Calculated properties

We ran DFT (PBEsol) on Yb₂Co₃NiSi₄ (C222, No. 21) and found that its mean atomic volume is 14.1 Å³/atom.
We ran hybrid DFT (HSE06) on orthorhombic perovskite potassium metaniobate (at p = 7.5 GPa) and found that its calculated lowest direct band-gap energy E_dir is 4.151 eV.
When Ni₄AgGa (Cmmm, No. 65) is calculated with DFT (r2SCAN), the calculated Eg is 0.00 eV.
When CdZn₃SnO₆ (R3m, No. 160) (+2.25% [11̄00]/[0001] shear strain) is calculated with DFT (r2SCAN), the mean distance to the closest neighbouring atom is 2.017 Å, the shortest Sn–X distance (X in the first shell) is 2.030 Å and the longest Sn–neighbour distance in the first coordination sphere is 2.265 Å.
We ran DFT (PBEsol) on HfTiF₆ (Fm3̄m, No. 225) and found that its density of states N(E) averaged over approximately EF ± 0.2 eV is 0.681 states/eV per atom, its DOS spin polarization near EF is 100 % and its largest local magnetic moment (spin contribution) is 1.345 μB.
We ran rev-vdW-DF2 on SnS2 (R-3m) (at 4 GPa) and found that its mean atomic volume is 20.9 Å³/atom.
When Sc₂LiAgTe₄ (Ima2, No. 46) is calculated with DFT (r2SCAN) (remark: doubtful), the electron effective mass is 0.62 m_e.
We ran PET-OMat-S (machine-learned potential) on Ce3FeSn (Pm-3m) (remark: without LO-TO splitting) and found that its highest optical phonon frequency at Γ is 135 1/cm.
We ran DFT (r2SCAN) on Ir3Si (I4/mcm) (-3% biaxial strain in the (110) plane) and found that its lattice constant a is 5.253 Å, its unit cell dimension c is 7.754 Å, its calculated density is 18.81 g/cm³, its mean distance to the closest neighbouring atom is 2.440 Å, its shortest Ir–X distance (X in the first shell) is 2.375 Å and its longest Ir–neighbour distance in the first coordination sphere is 3.102 Å. In experiments on unstrained Ir3Si (SeTl type, I4/mcm), the density is 18.52 g/cm³. In experiments on unstrained Ir3Si (U3Si type, I4/mcm), a = 5.222, c = 7.954 Å.
We ran DFT (r2SCAN) on Al₃Se₂S (C2/m, No. 12) (C2/m-type ordering) and found that its density of states N(E) averaged over approximately EF ± 0.4 eV is 0.377 states/eV per atom and its energy relative to the Immm ordering is 2.019 meV/atom.
When Ge₆Si₅C₃ (Cm, No. 8) (at p = 8 GPa) is calculated with DFT (r2SCAN), the density of states N(E) averaged over approximately EF ± 0.4 eV is 0.059 states/eV per atom.
When Ag₉Cu₃Sn₄ (Pm, No. 6) (biaxially strained by -3% in the (010) plane) is calculated with DFT (r2SCAN), the calculated Eg is 0.00 eV.
We ran DFT (r2SCAN) on CrPd2 (P21/m) (-2.4% biaxial strain in the (001) plane) and found that its total magnetic moment per atom is 0.00 μB per atom.
When Hf2CN4 (P-3m1) (+3% biaxial strain in the (0001) plane) is calculated with PET-OMat-S+D3(BJ) (machine-learned potential), the mean atomic volume is 12.7 Å³/atom.
We ran DFT (r2SCAN) on LaFeO3 (R-3c) and found that its density of states N(E) averaged over approximately EF ± 0.2 eV is 0.327 states/eV per atom, its DOS spin polarization near EF is -41.87 % and its largest local magnetic moment (spin contribution) is 3.506 μB. When LaFeO3 (orthorhombic perovskite, Pnma) is measured, the ordered moment is 4.6 μB (for Fe).
When C₂N₄O₄S₃ (C2/c, No. 15) (at p = 1.5 GPa) is calculated with rVV10, the lowest optical phonon frequency at Γ (imaginary shown as negative) is 48.60 1/cm.
We ran MS0 on Pb₃SSe₂ (C2/m, No. 12) (C2/m-type ordering) (remark: doubtful: it includes the strain energy of another functional's geometry) and found that its energy relative to the C2/c ordering is -0.889 meV/atom.
When VTe₃ (Cmcm, No. 63) is calculated with r2SCAN+D3(BJ), the mean atomic volume is 24.6 Å³/atom.
We ran DFT (PBEsol) on Sr₄Sc₂C (I4₁/amd, No. 141) (at p = 3 GPa) and found that its mean atomic volume is 30.7 Å³/atom.
When Ti₃IrNi₃Si₅ (R3m, No. 160) (biaxially strained by +1% in the (0001) plane) is calculated with PET-OMat-S (machine-learned potential), the mean atomic volume is 15.1 Å³/atom.
We ran DFT (PBEsol) on LaSn (Pm3̄m, No. 221) and found that its density of states N(E) averaged over approximately EF ± 0.2 eV is 1.447 states/eV per atom and its mean carrier speed at the Fermi energy is 3.761 10⁵ m/s.
We ran rev-vdW-DF2 on Nb₂MoSe₄Te₂ (P6̄m2, No. 187) and found that its mean atomic volume is 23.4 Å³/atom.
We ran DFT (PBEsol) on AuAg (P2₁/m, No. 11) and found that its mean atomic volume is 16.8 Å³/atom.
When Y₂WMoGe₂C (Cm, No. 8) (uniaxial [001] strain of +3%) is calculated with DFT (PBEsol), the E(ε) − E(0) is 6.771 meV/atom and the σ (uniaxial, tension positive) is 4.298 GPa.